| Formula | Space group | System | experimental value | Method | Remark | Result |
|---|---|---|---|---|---|---|
| AgInTe2 | P-4m2 | - | AgInTe2 (I-42d): Debye temperature = 155.9 K (extrapolated to 0 K) | PBEsol | - | Debye characteristic temperature from elastic data 158.6 K |
| CsAgTe | P63/mmc | - | - | SevenNet-l3i5 (machine-learned potential) | - | frequency of the lowest Γ-point optical mode (negative values denote imaginary frequencies) 27.27 cm-1 |
| PbSn2Te3 | Immm | - | - | r2SCAN | - | computed band gap 0.37 eV |
| half-Heusler MgAuSn | F-43m | - | - | HISS | - | frequency of the lowest Γ-point optical mode (negative values denote imaginary frequencies) 131.7 cm-1 |
| CsTiO6Cl | P312 | - | - | r2SCAN | - | ρ_calc 3.731 g/cm^3; average nearest-neighbour interatomic distance 1.855 Å; lattice parameter a 4.898 Å; cell parameter along the c axis 6.688 Å; mean Cl-site bond distance (CN = 6) 1.674 Å |
| Ca2ZnC3N6 | C2/m | pressurized to 16 GPa | - | PET-MAD-S 1.6 (machine-learned potential) | without LO-TO splitting | top zone-centre optical mode 2159 cm-1 |
| TlIn4IBr4 | Imm2 | - | - | DD-r²SCANH | - | computed band gap 1.75 eV |
| Rh3CuAl2 | P4/mmm | - | - | PBEsol | - | frequency of the lowest Γ-point optical mode (negative values denote imaginary frequencies) 116.5 cm-1; phonon-induced electrical resistivity parallel to the basal plane at 300 K 7.748 micro-ohm cm; phonon contribution to the c-axis resistivity at 300 K 11.99 micro-ohm cm; electron-phonon coupling constant λ 0.191; average distance an electron travels between collisions at 300 K 15.10 nm |
| LuCu4In | F-43m | +3.6% biaxial strain in the (001) plane | - | PBEsol | - | computed band gap 0.00 eV |
| ordered In0.5AlGa0.5PBi | Amm2 | - | - | r2SCAN | - | Al–neighbour distance averaged over the 4 closest atoms 2.571 Å |
| ordered KLiSe0.5Te0.5 | P4mm | - | - | PBEsol | - | bulk modulus 24 GPa |
| CdCN2 | R-3m | -0.8% equibiaxial strain in (11-20) | - | PBEsol | - | E_strained − E_unstrained 1.025 meV atom⁻¹; mean in-plane stress (negative in compression) -1.528 GPa |
| B2NP | I-42d | +2% uniaxial strain along [100] | - | r2SCAN | without LO-TO splitting | top zone-centre optical mode 920 cm-1 |
| L10 CoPt | P4/mmm | - | ordered moment = 1.7 μB (for Co, on a powder) | HSE06 | doubtful: the cell isn't fully relaxed | density of states within about 0.2 eV of the Fermi energy 0.591 states/eV per atom; spin polarisation in the vicinity of the Fermi level -71.40 %; largest on-site spin moment 2.381 μ_B |
| FePdCu2 | P4mm | uniaxially strained by +1% along [100] | - | MACE-MPA-0 (machine-learned potential) | - | E_strained − E_unstrained 0.576 meV atom⁻¹; σ_uniaxial (tensile > 0) 1.396 GPa |
| foordite SnNb2O6 | - | -3% equibiaxial strain in (001) | - | PBEsol | - | frequency of the lowest Γ-point optical mode (negative values denote imaginary frequencies) 62.56 cm-1; relative permittivity ε_r (electronic contribution, averaged over directions) 7.183; mean long-wavelength refractive index 2.680 |
| LaPdIrGe2 | I-4m2 | at the lattice parameters of LaCoIrGe2 | - | PBEsol | - | computed band gap 0.00 eV |
| CaSn4 | I4/mmm | - | - | PBEsol | - | frequency of the lowest Γ-point optical mode (negative values denote imaginary frequencies) 36.49 cm-1 |
| Cu3BiS4 | I-42m | - | - | HSE06 | - | average volume per atom 20.4 Å³ per atom |
| Pb2ZnSSe2 | Imm2 | - | - | AM05 | - | shear modulus (VRH average) 15.85 GPa; aggregate Young's modulus Y (VRH) 40.82 GPa; Hill-averaged Poisson ratio 0.287; polycrystalline longitudinal sound velocity 2.776 km s⁻¹; shear sound speed (polycrystalline) 1.517 km s⁻¹ |
| ordered Hf0.75Ti0.25C | I4/mmm | - | - | PBEsol | - | bulk modulus 250 GPa |
| BaAu2GaGe | I-4m2 | - | - | HSE06 | without LO-TO splitting | top zone-centre optical mode 167 cm-1 |
| D022 NbPd3 | I4/mmm | shear strain of +3.6% between the [110] and [001] directions | - | PET-MAD-S 1.6 (machine-learned potential) | without LO-TO splitting | top zone-centre optical mode 205 cm-1 |
| ordered Zn0.75Cd0.25 | Pm-3m | - | - | r²SCAN+rVV10+SOC | - | density of states within about 0.2 eV of the Fermi energy 0.303 states/eV per atom |